Simulation summary

Calculations on Tl3IBr4 (Pmmn) with r2SCAN+rVV10 yield an average volume per atom of 41.8 Å³ per atom.

Calculations on TlNpBr6 (R-3) with r2SCAN+rVV10 yield an average volume per atom of 35.6 Å³ per atom.

With r2SCAN+rVV10, we obtain for In4KI5 (I4/m, tetragonal) an average volume per atom of 41.3 Å³ per atom.

With r²SCAN, we obtain for NbVCu2Si4 (P4mm) an average volume per atom of 13.2 Å³ per atom.

With r²SCAN, we obtain for Rh7Mo (Fm-3m, cubic) an average volume per atom of 13.9 Å³ per atom.

Calculations on ErLa2Rb3Se6 (C2/m, monoclinic) with r2SCAN+rVV10 yield an average volume per atom of 32.2 Å³ per atom.

With r²SCAN, we obtain for Al3Zn8La3 (Immm, orthorhombic) an average volume per atom of 19.7 Å³ per atom.

Experimentally, C7H5O2Cl (P21) has a volume of 11.10 Å³/atom (298 K, diffraction). With r2SCAN+rVV10, we obtain for C7H5O2Cl (P21) an average volume per atom of 10.3 Å³ per atom.

With r²SCAN, we obtain for Pt4PdFe (P4/mmm, tetragonal) an average volume per atom of 14.8 Å³ per atom.

Calculations on Fe3CrSb2P6O24 (R3, rhombohedral) with r2SCAN+U yield an average volume per atom of 13.1 Å³ per atom.

Calculations on Ra2Ge (Pnma, orthorhombic) with r²SCAN yield an average volume per atom of 43.1 Å³ per atom.

Calculations on FeScGe (P-62m, hexagonal) with r²SCAN yield an average volume per atom of 16.4 Å³ per atom.